Simulation summary

| Crystal | Space group | System | Theory | Remark | Result | measured |
|---|---|---|---|---|---|---|
| spinel CdCr2S4 | Fd-3m | - | r2SCAN and HSE06 | - | optical permittivity ε_opt 7.30; ionic dielectric constant ε_ion 3.01; refractive index 2.70; birefringence magnitude 0.000; sub-gap reflectivity R 0.211; electronic polarizability α_e 22.0 Å³ per formula unit | electronic permittivity = 7 (normal cubic spinel, single crystal, 300 K, far-infrared reflectivity fit), refractive index = 2.97 (polycrystal, at 1500 nm, hot-pressed) |
| cubic Pb2MgWO6 | - | hole transport | r2SCAN+SOC | - | maximum PF/τ at 300 K 15 ×10¹⁰ W/(m K² s); maximum PF/τ at 600 K 53 ×10¹⁰ W/(m K² s); maximum PF/τ at 900 K 90 ×10¹⁰ W/(m K² s) | - |
| monoclinic NiWO4 | - | - | r2SCAN+U | - | root-mean-square displacement of Ni along one axis at 0 K 0.039 Å; root-mean-square displacement of W along one axis at 0 K 0.026 Å; root-mean-square displacement of O along one axis at 0 K 0.052 Å | - |
| rhombohedral La6 O12 Sb1 | R-3 | - | r2SCAN | - | root-mean-square displacement of La along one axis at 298 K 0.077 Å; root-mean-square displacement of Sb along one axis at 298 K 0.062 Å; root-mean-square displacement of O along one axis at 298 K 0.092 Å | - |
| rhombohedral Cd1 Hg1 S1 Te1 | R3m | - | r2SCAN+SOC | The undoped crystal's own electrons and holes change the coefficient by 10 μV/K or more up to 10¹⁹ per cm³ at 300 K, up to 10¹⁹ at 600 K and up to 10²⁰ at 900 K, and the second set's often at heavier doping and lower temperature too. Those values, of which some even have their sign reversed, hang on the gap, and on giving electrons and holes the same relaxation time. r2SCAN can close a real gap. HSE06 gives these bands a gap of 0.04 eV | thermoelectric power of the undoped crystal at 300 K with density-of-states scattering -47 μV K⁻¹; thermoelectric power of the undoped crystal at 600 K with density-of-states scattering -85 μV K⁻¹; thermoelectric power of the undoped crystal at 900 K with density-of-states scattering -87 μV K⁻¹ | - |
| triclinic Fe1 Mg1 O14 P4 V1 | P1 | - | r2SCAN+U and HSE06 | signs depend on the cell's orientation | piezoelectric charge coefficient d11 -0.6 pC/N; piezoelectric charge coefficient d12 -0.6 pC/N; piezoelectric charge coefficient d13 0.8 pC/N; piezoelectric charge coefficient d14 2.2 pC/N; piezoelectric charge coefficient d15 0.1 pC/N; piezoelectric charge coefficient d16 -0.5 pC/N | - |
| tetragonal Cd2 Cu1 Ga1 Te4 | I-42m | - | HSE06+SOC | - | intrinsic a-axis conductivity normalised by the relaxation time τ at 600 K 6.6e-05 ×10¹⁸ per Ω m s; intrinsic a-axis conductivity normalised by the relaxation time τ at 900 K 0.0044 ×10¹⁸ per Ω m s; c-axis electrical conductivity per relaxation time σ/τ of the undoped material at 600 K 5.8e-05 ×10¹⁸ per Ω m s; c-axis electrical conductivity per relaxation time σ/τ of the undoped material at 900 K 0.0038 ×10¹⁸ per Ω m s | - |
| tetragonal In2 Se4 Zn1 | P-42m | - | r2SCAN and r2SCAN+rVV10 | - | static dielectric constant 10.5 | - |
| 1T-RhTe2 | P-3m1 | - | r2SCAN | - | energy of the highest-frequency phonon mode 24 meV | - |
| rhombohedral Cs1 S2 Tm1 | R-3m | hole transport | HSE06 | - | maximum PF/τ at 300 K 11 ×10¹⁰ W/(m K² s); maximum PF/τ at 600 K 32 ×10¹⁰ W/(m K² s); maximum PF/τ at 900 K 57 ×10¹⁰ W/(m K² s) | - |
| monoclinic La1 Mn5 O13 Sr4 | Pm | - | r2SCAN+U and HSE06 | signs depend on the cell's orientation | e31 -0.03 C/m2; e32 -0.03 C/m2; e33 0.19 C/m2; e35 0.00 C/m2 | - |
| Sr2NCl | R-3m | - | r2SCAN | - | computed VBM–CBM gap 2.21 eV | - |